Task: estimate the PBEsol result for ordered Mg$_{0.5}$Zn$_{0.5}$O [Cm, #8].
Answer: cell parameter a 11.75 Å, b lattice parameter 3.267 Å, c-axis lattice parameter 7.616 Å, mass per unit volume 4.270 g/cm^3, nearest-neighbor distance averaged over all atoms 1.968 Å and β (conventional cell) 103.8 °

Task: estimate the PBEsol result for Cu$_{2}$NiSn [Amm2, #38] (+2.25% uniaxial strain along [100]).
Answer: cell parameter a 4.348 Å, b lattice parameter 5.390 Å, c-axis lattice parameter 9.148 Å, mass per unit volume 9.433 g/cm^3, nearest-neighbor distance averaged over all atoms 2.560 Å and d$_{min}$(Cu–first shell) 2.510 Å

Q: What does r²SCAN give for Ga3AlSb2As2 [Pmm2] (+1% biaxial strain in the (100) plane)?
A: The cell parameter a is 4.165 Å, the b lattice parameter is 8.458 Å, the c-axis lattice parameter is 11.90 Å, the mass per unit volume is 4.989 g/cm^3, the nearest-neighbor distance averaged over all atoms is 2.553 Å and the d$_{min}$(Al–first shell) is 2.493 Å.

Task: estimate the PBE result for Ag2CuSn [Pm] (-0.8% uniaxial strain along [010]).
Answer: cell parameter a 6.003 Å, b lattice parameter 4.645 Å, c-axis lattice parameter 10.27 Å, mass per unit volume 9.235 g/cm^3, nearest-neighbor distance averaged over all atoms 2.831 Å and d$_{min}$(Ag–first shell) 2.788 Å

Experimentally, NiGe (Pnma) has a = 5.381, b = 3.428, c = 5.811 Å (on the paper's own axes).
Task: estimate the PBE result for orthorhombic NiGe (+1% uniaxial strain along [010]).
Answer: cell parameter a 5.379 Å, b lattice parameter 3.516 Å, c-axis lattice parameter 5.826 Å, mass per unit volume 7.918 g/cm^3, nearest-neighbor distance averaged over all atoms 2.355 Å and d$_{min}$(Ni–first shell) 2.355 Å

Q: What does PBE+D3(BJ) give for In2SeS [P-6m2]?
A: The cell parameter a is 3.967 Å, the c-axis lattice parameter is 16.33 Å, the mass per unit volume is 5.085 g/cm^3, the nearest-neighbor distance averaged over all atoms is 2.600 Å, the d$_{min}$(Se–first shell) is 2.644 Å and the longest Se–neighbour distance in the first coordination sphere is 2.644 Å.

Task: estimate the r²SCAN result for Hf$_{2}$Zr$_{3}$VN$_{6}$ [C2, #5].
Answer: cell parameter a 5.518 Å, b lattice parameter 9.595 Å, c-axis lattice parameter 5.490 Å, mass per unit volume 9.264 g/cm^3, nearest-neighbor distance averaged over all atoms 2.227 Å and β (conventional cell) 109.2 °

Task: estimate the PBE+U result for Mn2Ti2Sb2O11 [C2/m].
Answer: cell parameter a 14.71 Å, b lattice parameter 3.740 Å, c-axis lattice parameter 10.28 Å and β (conventional cell) 133.5 °

As measured, unstrained SrAuSi3 (I4mm) has a = 4.409, c = 9.947 Å.
Task: estimate the PBEsol result for SrAuSi$_{3}$ [I4mm, #107] (+2.25% biaxial strain in the (001) plane).
Answer: cell parameter a 4.478 Å, c-axis lattice parameter 9.697 Å, mass per unit volume 6.298 g/cm^3, nearest-neighbor distance averaged over all atoms 2.659 Å, d$_{min}$(Si–first shell) 2.496 Å and longest Si–neighbour distance in the first coordination sphere 2.537 Å

Task: estimate the PBE+D3(BJ) result for hexagonal SbNbP2Cl2 [P-6m2, hexagonal] (at 0.5 GPa).
Answer: cell parameter a 3.689 Å, c-axis lattice parameter 11.87 Å, mass per unit volume 4.126 g/cm^3, nearest-neighbor distance averaged over all atoms 2.651 Å, d$_{min}$(Cl–first shell) 2.905 Å and longest Cl–neighbour distance in the first coordination sphere 2.905 Å

Q: What does PBEsol give for Ga$_{2}$S$_{2}$Te [I4$_{1}$md, #109] (at 1 GPa)?
A: The cell parameter a is 7.001 Å, the c-axis lattice parameter is 10.03 Å, the mass per unit volume is 4.474 g/cm^3, the nearest-neighbor distance averaged over all atoms is 2.352 Å, the d$_{min}$(S–first shell) is 2.300 Å and the longest S–neighbour distance in the first coordination sphere is 2.348 Å.

Task: estimate the LDA result for NiAuSn$_{8}$ [C222, #21] (+1% biaxial strain in the (001) plane).
Answer: cell parameter a 6.400 Å, b lattice parameter 11.45 Å, c-axis lattice parameter 6.324 Å, mass per unit volume 8.636 g/cm^3, nearest-neighbor distance averaged over all atoms 2.695 Å and d$_{min}$(Ni–first shell) 2.678 Å

When Te (amorphous) is measured, the density is 6 g/cm³ (293 K).
Q: What does PBE give for Te [Pm$\bar{3}$m, #221]?
A: The cell parameter a is 3.192 Å, the mass per unit volume is 6.517 g/cm^3 and the nearest-neighbor distance averaged over all atoms is 3.192 Å.

Task: estimate the PBE result for AgLiTa2O6 [Cmmm] (at 6 GPa).
Answer: cell parameter a 7.677 Å, b lattice parameter 7.724 Å, c-axis lattice parameter 3.945 Å, mass per unit volume 8.131 g/cm^3, nearest-neighbor distance averaged over all atoms 2.072 Å and d$_{min}$(Ta–first shell) 1.973 Å

Task: estimate the r²SCAN result for Y$_{3}$Sc$_{4}$N$_{7}$ [Cm, #8] (-3% biaxial strain in the (001) plane).
Answer: cell parameter a 14.02 Å, b lattice parameter 3.212 Å, c-axis lattice parameter 8.194 Å, mass per unit volume 5.255 g/cm^3, nearest-neighbor distance averaged over all atoms 2.230 Å and d$_{min}$(Y–first shell) 2.242 Å

Task: estimate the PBEsol result for SnSi$_{3}$CGe$_{3}$ [Cm, #8].
Answer: cell parameter a 7.662 Å, b lattice parameter 7.599 Å, c-axis lattice parameter 6.485 Å, mass per unit volume 4.660 g/cm^3, nearest-neighbor distance averaged over all atoms 2.138 Å and β (conventional cell) 125.2 °